First-principles data

Within PET-OMat-S (machine-learned potential), Rh7Si (Fm-3m) is found to have an atomic volume of 14 Å³/atom.
intermetallic Au₇Co (Fm-3m) was studied in DFT-r2SCAN (remark: not the ground state), where its atomic volume equals 17 Å³/atom.
intermetallic Y₂Ag₂MgGa₂ (P1) (P1 order) was studied in DFT-PBEsol, where its atomic volume equals 20 Å³/atom.
Within DFT-PBEsol, the lanthanum platinum oxide La₄PtO₈ (Cmmm) (at 3 GPa) is found to have an atomic volume of 14 Å³/atom.
AlGa₅N₃P₃ (P3m1) was studied in DFT-PBEsol, where its atomic volume equals 15 Å³/atom.
Within BLYP, Cr3Mo3Si2 (R-3) (at 2.5 GPa) is found to have an atomic volume of 14 Å³/atom.
intermetallic MoIr₃Ni₂ (C2/m) was studied in DFT-HSE06, where its atomic volume equals 13 Å³/atom.
Within MS-B86bl, B2 MgY (Pm-3m) is found to have an atomic volume of 28 Å³/atom. Experiment gives it a volume of 27.20 Å³/atom (diffraction).
WMo3P6Sb2 (Cm) was studied in SevenNet-l3i5 (machine-learned potential), where its atomic volume equals 17 Å³/atom.
Within DFT-PBEsol, RbKAgAs (P21/m) is found to have an atomic volume of 30 Å³/atom.
ordered Mg₀.₅Zn₀.₅Se₀.₅Te₀.₅ (Cc) was studied in PET-OMAD-S (machine-learned potential), where its atomic volume equals 27 Å³/atom.
intermetallic MnPtAg₂ (P4/mmm) (at 2.5 GPa) was studied in CHGNet 0.3.0 (machine-learned potential), where its atomic volume equals 16 Å³/atom.